Simulation summary

HgTe [F-43m] / PET-OMat-S+D3(BJ) (machine-learned potential) / polycrystalline shear modulus in the Voigt-Reuss-Hill approximation: 15.99 GPa / isotropic Young's modulus in the Voigt–Reuss–Hill (VRH) scheme: 42.47 GPa / elastic stiffness constant C11: 52.90 GPa / elastic stiffness constant C12: 35.25 GPa / elastic stiffness constant C44: 23.80 GPa / isotropic Poisson ratio (VRH): 0.328 [experiment: shear modulus = 14.7 GPa, Young's modulus = 39.4 GPa (290 K, Hill average from single-crystal stiffnesses), C11 = 54.8 GPa (zincblende, 290 K), C12 = 38.1 GPa (zincblende, 290 K), C44 = 20.5 GPa (zincblende, 300 K), Poisson's ratio = 0.35 (290 K, Hill average from single-crystal stiffnesses)]
Cd₂RbCsBr₆ [Fm3̄m, cubic] / PET-OMat-S (machine-learned potential) / polycrystalline shear modulus in the Voigt-Reuss-Hill approximation: 10.89 GPa / isotropic Young's modulus in the Voigt–Reuss–Hill (VRH) scheme: 28.54 GPa / max. Γ phonon freq. (computed cell): 165.1 1/cm / isotropic Poisson ratio (VRH): 0.311 / polycrystalline longitudinal sound velocity: 3.017 km s⁻¹ / polycrystalline shear wave velocity: 1.581 km s⁻¹
NiMgTe₄ [P2₁/c, monoclinic] / PET-OMat-S (machine-learned potential) / polycrystalline shear modulus in the Voigt-Reuss-Hill approximation: 22.17 GPa / isotropic Young's modulus in the Voigt–Reuss–Hill (VRH) scheme: 58.09 GPa / isotropic Poisson ratio (VRH): 0.310 / polycrystalline longitudinal sound velocity: 3.563 km s⁻¹ / polycrystalline shear wave velocity: 1.869 km s⁻¹ / elastic-constant Debye temperature TD: 210.4 K
Ga₄In₂Se₃S₃ [Cm, monoclinic] / PET-OMAD-S+D3(BJ) (machine-learned potential) / polycrystalline shear modulus in the Voigt-Reuss-Hill approximation: 21.32 GPa / isotropic Young's modulus in the Voigt–Reuss–Hill (VRH) scheme: 53.85 GPa / isotropic Poisson ratio (VRH): 0.263
Ga₃AlF₁₂ [Im3̄m, cubic] / PET-MAD-S 1.6 (machine-learned potential) / polycrystalline shear modulus in the Voigt-Reuss-Hill approximation: 65.75 GPa / isotropic Young's modulus in the Voigt–Reuss–Hill (VRH) scheme: 168.5 GPa / max. Γ phonon freq. (computed cell): 698.4 1/cm / isotropic Poisson ratio (VRH): 0.281 / polycrystalline longitudinal sound velocity: 7.597 km s⁻¹ / polycrystalline shear wave velocity: 4.191 km s⁻¹
WCr₃Ta₄N₈ [P6̄m2, hexagonal] / PET-OMat-S (machine-learned potential) / polycrystalline shear modulus in the Voigt-Reuss-Hill approximation: 164.2 GPa / isotropic Young's modulus in the Voigt–Reuss–Hill (VRH) scheme: 410.5 GPa / elastic stiffness constant C11: 512.3 GPa / elastic stiffness constant C12: 170.1 GPa / elastic stiffness constant C13: 110.7 GPa / elastic stiffness constant C33: 663.0 GPa
Li3NbS4 [P-43m] / PET-OMAD-S (machine-learned potential) / polycrystalline shear modulus in the Voigt-Reuss-Hill approximation: 5.87 GPa / isotropic Young's modulus in the Voigt–Reuss–Hill (VRH) scheme: 14.91 GPa / elastic stiffness constant C11: 29.17 GPa / elastic stiffness constant C12: 1.58 GPa / elastic stiffness constant C44: 3.03 GPa / isotropic Poisson ratio (VRH): 0.269
Zn₂Hg₂BeTe₅ [R3m, rhombohedral] / PET-MAD-S 1.6+D3(BJ) (machine-learned potential) / polycrystalline shear modulus in the Voigt-Reuss-Hill approximation: 19.87 GPa / isotropic Young's modulus in the Voigt–Reuss–Hill (VRH) scheme: 52.20 GPa / elastic stiffness constant C11: 72.97 GPa / elastic stiffness constant C12: 30.29 GPa / elastic stiffness constant C13: 30.11 GPa / elastic stiffness constant C33: 95.96 GPa
AlCuAg₂ [I4̄m2, tetragonal] / EAM (force field) / polycrystalline shear modulus in the Voigt-Reuss-Hill approximation: 37.74 GPa / isotropic Young's modulus in the Voigt–Reuss–Hill (VRH) scheme: 102.7 GPa / elastic stiffness constant C11: 151.8 GPa / elastic stiffness constant C12: 111.8 GPa / elastic stiffness constant C13: 107.0 GPa / elastic stiffness constant C33: 154.2 GPa
Hg₂CdZnS₃Se [Pmm2, orthorhombic] / DFT-r2SCAN / polycrystalline shear modulus in the Voigt-Reuss-Hill approximation: 17.97 GPa / isotropic Young's modulus in the Voigt–Reuss–Hill (VRH) scheme: 49.02 GPa / max. Γ phonon freq. (computed cell): 301.9 1/cm / Cd₂Hg₂S₃Se–Zn₂Hg₂S₃Se mixing energy (Pmm2 endmembers as reference): 3.210 meV/atom / isotropic Poisson ratio (VRH): 0.364 / polycrystalline longitudinal sound velocity: 3.658 km s⁻¹
AgIrSi₂ [Pmn2₁, orthorhombic] / PET-OMAD-S (machine-learned potential) / polycrystalline shear modulus in the Voigt-Reuss-Hill approximation: 59.96 GPa / isotropic Young's modulus in the Voigt–Reuss–Hill (VRH) scheme: 160.7 GPa
HfW2MoN4 [Pm] / PET-OMat-S (machine-learned potential) / polycrystalline shear modulus in the Voigt-Reuss-Hill approximation: 177.4 GPa / isotropic Young's modulus in the Voigt–Reuss–Hill (VRH) scheme: 452.2 GPa / max. Γ phonon freq. (computed cell): 609.8 1/cm / W₃MoN₄–Hf₃MoN₄ mixing energy (Pmn21 endmembers as reference): -70.14 meV/atom / isotropic Poisson ratio (VRH): 0.275 / polycrystalline longitudinal sound velocity: 6.476 km s⁻¹